Computed values

Task: estimate the HSE06+D3 result for CSe<sub>2</sub> in P4<sub>2</sub>/mnm (started as P41212).
Answer: calculated band-gap energy 3.14 eV

Task: estimate the GGA-PBEsol result for Nd2Co2Al in Immm (at 20 GPa).
Answer: cell parameter a 4.087 angstrom, length of lattice vector b 5.189 angstrom, unit cell dimension c 7.131 angstrom, ρ 9.516 g/cm³, mean nearest-neighbour (NN) spacing 2.474 angstrom and distance from cobalt to the closest atom in its first coordination shell 2.424 angstrom

Task: estimate the r²SCAN result for B1 ZnO.
Answer: m<sub>e</sub>* 0.22 m_0
Measurements on ZnO (hexagonal, P63mc) find an electron mass of 0.27 m_e (300 K).

Task: estimate the r2SCAN+rVV10 result for Ti<sub>2</sub>Nb<sub>2</sub>Cr<sub>6</sub>CoNi in P2/m.
Answer: ΔE<sub>f</sub> 0.06 eV per atom

Q: What does GGA-PBEsol give for WCu<sub>3</sub>Al<sub>2</sub> in P6<sub>3</sub>/mmc?
A: The lowest zone-centre optic mode frequency (negative when imaginary) is 51.23 cm^-1.

Task: estimate the GGA-PBEsol result for InGaMgS<sub>4</sub> in R3m.
Answer: bulk modulus B<sub>0</sub> 72 GPa

Task: estimate the r2SCAN+SOC result for NbW2Al in P4/mmm (P4/mmm order with 33% unlike pairs).
Answer: density of electronic states g(E) within roughly 0.4 eV on either side of the Fermi level 0.639 states/eV per atom and relative energy vs. I4/mmm ordering -74.76 meV per atom

Q: What does r²SCAN give for Sn3Sc2Se6 in P-31m?
A: The m<sub>e</sub>* is 0.43 m_0.

Q: What does DFT-LDA give for YInF<sub>6</sub> in R-3 (remark: doubtful: it relaxed to a cell whose proportions differ from the given one's by over 8%)?
A: The bulk modulus B<sub>0</sub> is 52 GPa.

Q: What does DFT-LDA give for Pt<sub>3</sub>Se<sub>4</sub>Te<sub>2</sub> in Cm (remark: doubtful: it includes the strain energy of another functional's geometry)?
A: The ΔE<sub>f</sub> is -0.31 eV per atom.

Q: What does WC give for Ba<sub>2</sub>SrScO<sub>6</sub> in Fm-3m (at 6 GPa)?
A: The density of electronic states g(E) within roughly 0.2 eV on either side of the Fermi level is 1.410 states/eV per atom.

Q: What does MS2 give for Au<sub>5</sub>CoNi<sub>2</sub> in I4/mmm?
A: The net magnetic moment μ is 0.43 μB/atom.

Q: What does r²SCAN give for CuRh5Al9 in R3 (at 6 GPa)?
A: The cell volume per atom is 14.7 A^3/atom.

Q: What does r²SCAN give for RbVCl6 in C2/m?
A: The ΔE<sub>f</sub> is -1.46 eV per atom.

Task: estimate the r²SCAN result for Zr<sub>3</sub>IrCoNiAl<sub>3</sub> in P-62m.
Answer: ΔE<sub>f</sub> -0.76 eV per atom

Task: estimate the r²SCAN result for CoPd<sub>3</sub> in P6<sub>3</sub>/mmc.
Answer: density of electronic states g(E) within roughly 0.2 eV on either side of the Fermi level 1.055 states/eV per atom, spin polarization ratio near the Fermi energy -73.89 % and maximum local spin moment 2.339 Bohr magnetons
Experimentally, CoPd3 (alloy, Fm-3m) has an ordered moment of 2 μB (for Co, neutron diffuse scattering).